DFT results

* AgAuI2 (R3m, rhombohedral): HSE06@PBE computed band gap 1.14 eV
* TiZrPb2O6 (Amm2, orthorhombic): DFT (LDA) computed band gap 2.72 eV
* SnMg2SiN4 (I-4, tetragonal), uniaxially strained by +1.5% along [100]: HSE06@PBE computed band gap 3.48 eV
* AlGa3O6 (Cm), +1.5% biaxial strain in the (001) plane: HSE06@PBE computed band gap 4.30 eV [expt.: Al0.5Ga1.5O3 (alloy, monoclinic beta, C2/m): band gap 5.15 eV (film, XPS energy loss onset)]
* TiNbPb2O6 (P4/mmm, tetragonal), uniaxial ε_[110] = +3%, ε_⊥ = 0: DFT (r2SCAN) computed band gap 0.00 eV
* SnTbAs (P-6m2, hexagonal): DFT (PBEsol) computed band gap 0.00 eV
* MnMo3NbTa (R3m, rhombohedral): DFT (PBE) computed band gap 0.00 eV
* In5AlN6 (R3), -2.4% biaxial strain in the (0001) plane: HSE06@PBE computed band gap 1.07 eV
* TaGaBa2O6 (P4/mmm, tetragonal): hybrid DFT (HSE06) computed band gap 2.64 eV
* tetragonal BaTiO3 (P4mm), +1.6% biaxial strain in the (110) plane: PBEsol0 computed band gap 3.90 eV [expt.: unstrained BaTiO3 (P4mm): band gap 3.2 eV]
* InScN2 (C2/m, monoclinic), +1% isotropic strain within the (001) plane: hybrid DFT (HSE06) computed band gap 2.52 eV
* Cs4H4Se3SO16 (P1, triclinic): DFT (PBEsol) computed band gap 3.72 eV